Computed values

## beta-ErH2
r²SCAN results
ρ: 8.49 g/cm^3
ΔE vs. competing phases: -26 meV per atom
total DOS at the Fermi energy: 0.20 per eV per atom
measured: density 8.36 g/cm³ (fluorite)

## PtSi39 (I-4), start: HSE06
GW (G₀W₀@HSE06) results
calculated band gap: 0.62 eV

## Rb4PbO4 (P-1)
r²SCAN results
magnetization M: 0.00 μ_B/atom

## ordered Mg0.5Zn0.5O (#152)
r²SCAN+rVV10 results
ρ: 5.35 g/cm^3
ΔE vs. competing phases: 36 meV per atom
energy of cohesion: 4.61 eV atom⁻¹

## Cs2HfO3 (Cmcm)
HSE results
magnetization M: 0.00 μ_B/atom

## CdBrCl (#87)
HSE results
calculated direct gap Eg^dir: 4.09 eV

## TiN: the TiN(001) surface with 2 O, 1 W and 3 H added, structure cc15c0
PBEsol results
energy change from the start: -8.48 eV

## HgCl2 (P-3m1)
rev-vdW-DF2 results
volume: 25.8 A^3/atom
measured: HgCl2 (Pnma): volume 27.37 Å³/atom (diffraction)